Simulation summary

Task: estimate the PBEsol result for SiO2 (space group Fddd) ((001) biaxial strain, ε = +0.5%) (remark: without LO-TO splitting).
Answer: highest Γ-point phonon frequency 1234 cm-1
Experimentally, unstrained SiO2 (P42/mnm) has a highest zone-centre phonon of 966.2 cm⁻¹ (Raman).

Task: estimate the SevenNet-0 (machine-learned potential) result for FeCoPtMn (space group Pmmm) (remark: not the ground state; without LO-TO splitting).
Answer: highest Γ-point phonon frequency 227 cm-1

Task: estimate the PBEsol result for ScHf2TaO8 (space group I-4) (+2% biaxial strain in the (001) plane) (remark: without LO-TO splitting).
Answer: highest Γ-point phonon frequency 776 cm-1

Q: What does SevenNet-l3i5+D3(BJ) (machine-learned potential) give for ordered Mg0.2Cd0.8O (space group R3m) (remark: without LO-TO splitting)?
A: The highest Γ-point phonon frequency is 559 cm-1.

Q: What does PBEsol give for MgCNi3 (space group Pm-3m) (remark: without LO-TO splitting)?
A: The highest Γ-point phonon frequency is 607 cm-1.

Q: What does PBE give for Mg3Y2As4 (space group P-43m) (remark: without LO-TO splitting)?
A: The highest Γ-point phonon frequency is 302 cm-1.

Task: estimate the LDA result for PbBr2 (space group Cmce) (+0.5% biaxial strain in the (001) plane) (remark: without LO-TO splitting).
Answer: highest Γ-point phonon frequency 153 cm-1

Task: estimate the PBEsol result for ordered InP0.2As0.8 (space group I-4) (remark: without LO-TO splitting).
Answer: highest Γ-point phonon frequency 302 cm-1

Task: estimate the revPBE result for Cs2VPbCl6 (space group Fm-3m) (remark: without LO-TO splitting).
Answer: highest Γ-point phonon frequency 264 cm-1

Task: estimate the PET-OMat-S (machine-learned potential) result for AlCl2 (space group Pnna) (on the lattice of GaCl2) (remark: without LO-TO splitting).
Answer: highest Γ-point phonon frequency 498 cm-1

Q: What does MACE-MPA-0 (machine-learned potential) give for TlNbO4 (space group Cmmm) (remark: without LO-TO splitting)?
A: The highest Γ-point phonon frequency is 689 cm-1.

Q: What does MACE-MPA-0 (machine-learned potential) give for PbCaFeBiO6 (space group F-43m) (remark: without LO-TO splitting)?
A: The highest Γ-point phonon frequency is 643 cm-1.